Calculated properties

hexagonal ZrPdZn (11-24) (P6<sub>3</sub>/mmc) was studied in r2SCAN, where its specific surface energy equals 1.6 J/m².

orthorhombic Ca<sub>3</sub>Mo<sub>2</sub>O<sub>7</sub> (Cmc2<sub>1</sub>) was studied in r2SCAN, where its bulk modulus equals 157 GPa.

Within r2SCAN, the (211) surface of NdIr2 (Fd-3m) is found to have a specific surface energy of 2.0 J/m².

Within r2SCAN, Ti48PS24 (P2/m) (no spin) is found to have a mean atomic volume of 15 Å3/atom.

Within r2SCAN+U, orthorhombic Co<sub>2</sub>Mn<sub>3</sub>O<sub>8</sub> (Pmn2<sub>1</sub>) is found to have a shear elastic modulus of 68 GPa and an elastic modulus of 180 GPa.

Within r2SCANh, Ba15CaTe8O40 (P1) is found to have a mean atomic volume of 16 Å3/atom.

rhombohedral magnesium hexafluorogermanate (R-3) was studied in r2SCAN, where its shear elastic modulus equals 40 GPa and its elastic modulus equals 83 GPa.

Within PBEsol, MgNi3C (Pm-3m) is found to have a computed band gap of 0.0 eV. In experiments on it, the band gap is 0 eV (a metal, no gap).

orthorhombic CaAg<sub>2</sub> (Imma) was studied in r2SCAN, where its density equals 6.15 g/cm^3, its energy relative to the most stable decomposition products equals -27 meV/atom, its cohesive energy of the solid equals 2.89 eV per atom and its density of states at the Fermi level equals 0.36 per eV per atom.

Within r2SCAN, LaYBi (I4/mmm) is found to have a shear elastic modulus of 25 GPa and an elastic modulus of 64 GPa.

The N interstitial (N<sub>i</sub>) in monoclinic ZrNb<sub>5</sub>C<sub>4</sub> (C2/m) was studied in r2SCAN, where its binding energy of a single interstitial N atom equals 2.90 eV, its relaxation volume of one N interstitial equals 0.8 Å3 and its change in total cell magnetisation on addition of one nitrogen atom equals 0.00 μB.

Within r2SCAN, orthorhombic Ti<sub>2</sub>IrB<sub>2</sub> (201) (Pnnm) is found to have a work function of 4.0 eV.